1. ZnHfTe (P4/nmm): DFT (r2SCAN) (remark: the magnetic order is undecided) largest atomic moment 0.21 μB, magnetisation 0.08 T, size of the spin polarisation at Fermi level 21 %, lead of parallel spins over the best other order 0.9 meV per magnetic atom
2. LiV$_{4}$O$_{10}$ (#1): r²SCAN+U (remark: the magnetic order is undecided) largest atomic moment 0.66 μB, magnetisation 0.00 T, lead of parallel spins over the best other order -1 meV per magnetic atom
3. zinc-blende cobaltous oxide (#216): DFT (r2SCAN) largest atomic moment 2.29 μB, magnetisation 0.00 T, lead of parallel spins over the best other order -139 meV per magnetic atom; vs measured: CoO (NaCl type): ordered moment 3.8 μB (for Co, low temperature, type 2 structure, moment 11.5 deg from [001], neutron diffraction)
4. PuFeAl (#12): DFT (r2SCAN) largest atomic moment 4.39 μB, magnetisation 0.73 T, size of the spin polarisation at Fermi level 57 %
5. D019 Co$_{3}$Pt: DFT (r2SCAN) largest atomic moment 2.05 μB, magnetisation 1.47 T, size of the spin polarisation at Fermi level 43 %, lead of parallel spins over the best other order 98 meV per magnetic atom; vs measured: saturation magnetisation 1.382 T (hexagonal)
6. Ca$_{2}$MnN$_{3}$ (#64): DFT (r2SCAN) largest atomic moment 1.27 μB, magnetisation 0.00 T, lead of parallel spins over the best other order -36 meV per magnetic atom
7. LiCu2O2 (Pnma): DFT (r2SCAN) largest atomic moment 0.61 μB, magnetisation 0.00 T, lead of parallel spins over the best other order -6 meV per magnetic atom; vs measured: ordered moment 0.85 μB (orthorhombic, for Cu, NMR and neutron diffraction)
8. AgZn(SeO$_{4}$)$_{2}$ (#12): DFT (r2SCAN) largest atomic moment 0.47 μB, magnetisation 0.00 T, lead of parallel spins over the best other order -9 meV per magnetic atom